Task: estimate the r²SCAN result for hcp magnesium in P6₃/mmc, No. 194.
Answer: volume 22.4 A^3/atom
In the lab, it shows a volume of 23.79 Å³/atom (diffraction).

Task: estimate the r²SCAN result for SrAgP in P6₃/mmc, No. 194.
Answer: volume 23.3 A^3/atom
In the lab, it shows a volume of 23.09 Å³/atom (diffraction).

Task: estimate the r²SCAN result for marcasite-type iron diphosphide in Pnnm, No. 58.
Answer: volume 12.6 A^3/atom

Q: What does PBEsol, fully quasi-harmonic give for full-Heusler Fe₂NbAl?
A: The PBEsol orientation-averaged coefficient of linear thermal expansion α at 300 K in the full quasiharmonic approximation is 7.1 ppm/°C.